First-principles data

When PbHg$_{4}$Se$_{4}$Te (Imm2) is calculated with MACE-MPA-0 (machine-learned potential) (remark: without LO-TO splitting), the highest phonon wavenumber at q = 0 (without LO–TO splitting) is 145 cm^-1.
Experiment gives SiC (3C (zinc blende), F-43m) a highest zone-centre phonon of 797.5 cm⁻¹ (292 K, FTIR reflectance). When wurtzite SiC is calculated with PBEsol (remark: without LO-TO splitting), the highest phonon wavenumber at q = 0 (without LO–TO splitting) is 828 cm^-1.
When ordered MgS$_{0.2}$Se$_{0.8}$ (I4/mmm) ((001) biaxial strain, ε$_{∥}$ = +1.5%, ε$_{⊥}$ = 0) is calculated with r²SCAN (remark: without LO-TO splitting), the highest phonon wavenumber at q = 0 (without LO–TO splitting) is 327 cm^-1.
We ran LDA on CdSn (Pm-3m) (on the lattice of InSn) (remark: without LO-TO splitting) and found that its highest phonon wavenumber at q = 0 (without LO–TO splitting) is 72 cm^-1.
When Ta$_{2}$Si (I4/mcm) (+1.5% (001) biaxial strain) is calculated with PET-OMAD-S (machine-learned potential) (remark: without LO-TO splitting), the highest phonon wavenumber at q = 0 (without LO–TO splitting) is 425 cm^-1.
When half-Heusler IrZrSb is calculated with LDA (remark: without LO-TO splitting), the highest phonon wavenumber at q = 0 (without LO–TO splitting) is 208 cm^-1.
We ran PET-OMat-S (machine-learned potential) on ZrHfSiP (R3m) (remark: without LO-TO splitting) and found that its highest phonon wavenumber at q = 0 (without LO–TO splitting) is 362 cm^-1.
We ran r²SCAN on Mg$_{3}$NBi (Pm$\bar{3}$m) (remark: without LO-TO splitting) and found that its highest phonon wavenumber at q = 0 (without LO–TO splitting) is 424 cm^-1.